Simulation summary

HSE06 with spin-orbit coupling run on rhombohedral YBiO3 (yttrium bismuth oxide) [R3c, no. 161] finished: band gap with spin-orbit coupling in HSE06 = 3.96 eV, spin splitting at the valence edge in HSE06 = 0.000 meV, spin splitting at the conduction edge in HSE06 = 308 meV, linear coefficient of the conduction edge's spin splitting in HSE06 = 1.21 eV Å, share of Rashba's pattern in the conduction edge's spins in HSE06 = 65 %, share of the conduction edge's spins on one axis in HSE06 = 98 %; vs lab value: YBiO3 (defective fluorite-type cubic, Fm-3m): smallest direct gap = 3.6 eV (film, spectroscopic ellipsometry and optical transmission)
HSE06 with spin-orbit coupling run on monoclinic As2Ge3Te6 [Cm, no. 8] finished: band gap with spin-orbit coupling in HSE06 = 0.37 eV, spin splitting at the valence edge in HSE06 = 82 meV, spin splitting at the conduction edge in HSE06 = 98 meV, linear coefficient of the conduction edge's spin splitting in HSE06 = 1.67 eV Å, share of Rashba's pattern in the conduction edge's spins in HSE06 = 49 %, share of the conduction edge's spins on one axis in HSE06 = 98 %
HSE06 with spin-orbit coupling run on tetragonal BiClF10S2Sr6 [I4mm, no. 107] finished: band gap with spin-orbit coupling in HSE06 = 0.75 eV, spin splitting at the valence edge in HSE06 = 179 meV, linear coefficient of the valence edge's spin splitting in HSE06 = 3.01 eV Å, share of Rashba's pattern in the valence edge's spins in HSE06 = 97 %, share of the valence edge's spins on one axis in HSE06 = 67 %, overall share of the valence edge's spins on one axis in HSE06 = 50 %
HSE06 with spin-orbit coupling run on orthorhombic K4Pd2PoSSe2 [Pmm2, no. 25] finished: band gap with spin-orbit coupling in HSE06 = 0.54 eV, spin splitting at the valence edge in HSE06 = 502 meV, spin splitting at the conduction edge in HSE06 = 101 meV, valley splitting of the valence edge in HSE06 = 502 meV, excess of the least direct gap over the band gap with spin-orbit coupling in HSE06 = 0.93 eV
HSE06 with spin-orbit coupling run on orthorhombic AgBiO2 (silver bismuth oxide) [Pca21, no. 29] finished: band gap with spin-orbit coupling in HSE06 = 1.82 eV, spin splitting at the valence edge in HSE06 = 3 meV, linear coefficient of the valence edge's spin splitting in HSE06 = 0.02 eV Å, share of Rashba's pattern in the valence edge's spins in HSE06 = 0.00 %, spin splitting at the conduction edge in HSE06 = 105 meV, linear coefficient of the conduction edge's spin splitting in HSE06 = 0.91 eV Å
HSE06 with spin-orbit coupling run on rhombohedral PbPoSe3 [R3m, no. 160] finished: band gap with spin-orbit coupling in HSE06 = 0.00 eV
HSE06 with spin-orbit coupling run on orthorhombic Ba3BiC4F3O12Rb4Se [Pmm2, no. 25] finished: band gap with spin-orbit coupling in HSE06 = 0.33 eV, spin splitting at the valence edge in HSE06 = 438 meV, linear coefficient of the valence edge's spin splitting in HSE06 = 6.61 eV Å, share of Rashba's pattern in the valence edge's spins in HSE06 = 56 %, share of the valence edge's spins on one axis in HSE06 = 100 %, overall share of the valence edge's spins on one axis in HSE06 = 100 %
HSE06 with spin-orbit coupling run on monoclinic Na4Pd2SSe2Te [Cm, no. 8] finished: band gap with spin-orbit coupling in HSE06 = 1.43 eV, spin splitting at the valence edge in HSE06 = 54 meV, linear coefficient of the valence edge's spin splitting in HSE06 = 0.29 eV Å, share of Rashba's pattern in the valence edge's spins in HSE06 = 10 %, share of the valence edge's spins on one axis in HSE06 = 75 %, overall share of the valence edge's spins on one axis in HSE06 = 75 %
HSE06 with spin-orbit coupling run on trigonal CdCl3KTe2W [P3, no. 143] finished: band gap with spin-orbit coupling in HSE06 = 1.13 eV, spin splitting at the valence edge in HSE06 = 618 meV, spin splitting at the conduction edge in HSE06 = 32 meV, valley splitting of the valence edge in HSE06 = 618 meV, excess of the least direct gap over the band gap with spin-orbit coupling in HSE06 = 0.00 eV
HSE06 with spin-orbit coupling run on Pb2BiAuS4 [Cm] finished: band gap with spin-orbit coupling in HSE06 = 0.87 eV, spin splitting at the valence edge in HSE06 = 29 meV, spin splitting at the conduction edge in HSE06 = 6 meV, linear coefficient of the conduction edge's spin splitting in HSE06 = 0.31 eV Å, share of Rashba's pattern in the conduction edge's spins in HSE06 = 28 %, share of the conduction edge's spins on one axis in HSE06 = 63 %
HSE06 with spin-orbit coupling run on orthorhombic AlHgSbTe [Pmm2, no. 25] finished: band gap with spin-orbit coupling in HSE06 = 0.29 eV, spin splitting at the valence edge in HSE06 = 58 meV, linear coefficient of the valence edge's spin splitting in HSE06 = 2.80 eV Å, share of Rashba's pattern in the valence edge's spins in HSE06 = 74 %, share of the valence edge's spins on one axis in HSE06 = 94 %, overall share of the valence edge's spins on one axis in HSE06 = 91 %
HSE06 with spin-orbit coupling run on PbPoO3 [Pna21] finished: band gap with spin-orbit coupling in HSE06 = 2.37 eV, spin splitting at the valence edge in HSE06 = 50 meV, linear coefficient of the valence edge's spin splitting in HSE06 = 0.50 eV Å, share of Rashba's pattern in the valence edge's spins in HSE06 = 59 %, share of the valence edge's spins on one axis in HSE06 = 99 %, overall share of the valence edge's spins on one axis in HSE06 = 99 %